Calculated properties

| Formula | Space group | expt. | Theory | Result |
|---|---|---|---|---|
| β-ZrSi | Cmcm | volume 17.49 Å³/atom (diffraction) | DFT (PBE) | average volume per atom 18 Å³/atom |
| pyrite-type nickel disulfide | - | - | WC+SOC | electronic density of states near the Fermi level (within about 0.4 eV) 0.728 states/eV per atom |